Computed values

DFT (r2SCAN) run on LaCoN₃ in C2/m, no. 12, temperature: 900, carriers: electrons, doping: 19 finished: n-type power factor anisotropy at 900 K (AMSET, best-axis peak over worst-axis value at the same doping) = 1.9, maximum figure of merit zT under electron doping at 900 K using an assumed lattice thermal conductivity = 0.58, electron deformation potential = 1.2 eV, ε_inf specified in the AMSET settings = 11.1, static dielectric constant used in AMSET = 21.0, effective polar optical phonon energy = 33 meV
r²SCAN with the gap of VASP's G0W0@r²SCAN, with independent particles run on NiTaO₄ in I4₁md, no. 109, gap: G0W0, wavelength: 365, period: 100, width: 30, height: 150 finished: refractive index n of the film at 365 nm = 2.61, Im(ñ) of the film at 365 nm = 0.72
r²SCAN+rVV10 run on orthorhombic MgSiN₂ in Pna2₁, no. 33 finished: K0 = 188 GPa [lab value: bulk modulus = 184 GPa (powder)]
hybrid DFT (HSE06) run on CaGeO₃ perovskite in Pnma, no. 62 finished: ΔHf = -2.30 eV/atom [lab value: CaGeO3 (P-1): formation enthalpy = -1280 kJ/mol (298 K, thermochemical tables)]
DFT (r2SCAN) run on TaOs₂ in I4₁/amd, no. 141 finished: theoretical band-gap energy = 0.00 eV
r²SCAN+rVV10 run on Ba₃Ag₂ in I4/mmm, no. 139 finished: shear modulus = 10 GPa, elastic modulus (E) = 25 GPa
hybrid DFT (HSE06) run on MgZnO2 in P3m1, temperature: 300 finished: lattice thermal conductivity along the most conductive direction at 300 K from the Boltzmann transport equation with HSE06 = 55.18 W m⁻¹ K⁻¹, average isotopically pure lattice thermal conductivity at 300 K (BTE, HSE06) = 53.94 W m⁻¹ K⁻¹, 4-phonon scattering normalised by total scattering for heat-transporting modes at 300 K (phonon Boltzmann equation, HSE06 hybrid DFT) = 6.0 %, phonon mean free path at 50% cumulative lattice thermal conductivity at 300 K (BTE, HSE06) = 98.3 nm, BTE-calculated a-axis lattice thermal conductivity κL at T = 300 K at the HSE06 level = 55.18 W m⁻¹ K⁻¹, κph,b (300 K, HSE06 BTE) = 55.18 W m⁻¹ K⁻¹
DFT (r2SCAN) run on Ti₂V₃C₄ in C2/m, no. 12 finished: logarithmic average phonon frequency ω_log in r2SCAN = 39.8 meV, λ⟨ω²⟩ (r2SCAN) = 822 meV²
DFT (r2SCAN) run on La₂ZnO₄ (100) surface in Cmce, no. 64 finished: valence band maximum below the vacuum level = 4.85 eV
Boltzmann equation in r²SCAN+U run on RaMn₂O(AsO₄)₂ in C2, no. 5 (remark: without scattering by spins) finished: κL,max/κL,min at 300 K from the r²SCAN+U phonon BTE = 1.89, smallest principal value of the lattice thermal conductivity tensor at 300 K from the Boltzmann transport equation with r²SCAN+U = 1.94 W m⁻¹ K⁻¹, r2SCAN+U direction-averaged lattice thermal conductivity κL at 300 K = 2.67 W m⁻¹ K⁻¹
r²SCAN+rVV10 run on Ca2MnAs2 in Ibam finished: K0 = 56 GPa
DFT (r2SCAN) run on K₂CdO₂ (100) surface in Pbcn, no. 60 finished: valence band maximum below the vacuum level = 2.98 eV
DFT (r2SCAN) run on YMgNi₄ in F4̄3m, no. 216 finished: K0 = 134 GPa
r²SCAN+rVV10 with independent particles and HSE06's gap, at long wavelengths run on InSb₃S₆ in Cmc2₁, no. 36 finished: independent-particle birefringence Δn in the long-wavelength limit = 0.220, independent-particle refractive index in the long-wavelength limit = 3.01
DFT (r2SCAN) run on MgCrO₄ (011) surface in Cmcm, no. 63, no spin finished: valence band maximum below the vacuum level = 7.84 eV
Boltzmann equation in r²SCAN+U+rVV10 run on ZrSiO₃ in R3̄, no. 148 finished: wave-like tunneling fraction of the lattice thermal conductivity at 300 K from the Boltzmann transport equation with r2SCAN+U = 3.73 %, smallest principal value of the lattice thermal conductivity tensor at 300 K from the Boltzmann transport equation with r²SCAN+U = 8.62 W m⁻¹ K⁻¹, κL,max/κL,min at 300 K from the r²SCAN+U phonon BTE = 1.00, mean phonon Γ/ω at 300 K (r2SCAN+U BTE) = 1.59 %, directionally averaged κL at 300 K (BTE, r2SCAN+U) = 8.62 W m⁻¹ K⁻¹
isotropic Eliashberg theory in r²SCAN run on Sr₃Mg₆In₅ in Immm, no. 71 finished: Tc (isotropic Migdal–Eliashberg) = 1.3 K
r²SCANh run on ordered Sr₀.₅Ca₁.₅LaSbO₆ in P1, no. 1 (remark: without LO-TO splitting) finished: highest-frequency Γ mode without LO–TO splitting = 700 cm⁻¹
DFT (r2SCAN) run on AgZnInSe3 in Cm finished: net magnetic moment μ = 0.00 μ_B/atom
DFT (r2SCAN) run on FeB₂ in Pnma, no. 62 finished: crystal density = 6.07 g cm⁻³, E_hull (compound itself excluded from the hull) = 40 meV atom⁻¹, cohesive energy (E_coh) = 5.80 eV/atom
isotropic Eliashberg theory in r²SCAN run on Sc₂Ni₃Be in R3̄m, no. 166, spin-orbit: if heavy finished: Tc (isotropic Migdal–Eliashberg) = 0.0 K
r²SCAN, with independent particles run on Ti₃Co₄Ga in R3̄m, no. 166 finished: Im(ñ) of the film at 365 nm = 3.68, refractive index n of the film at 365 nm = 3.33
r²SCAN+rVV10 run on kesterite-type Cu₂ZnGeS₄ finished: K0 = 87 GPa
revTPSS run on B2 ScRu finished: volume = 16.1 Å3/atom [lab value: volume = 16.43 Å³/atom (diffraction)]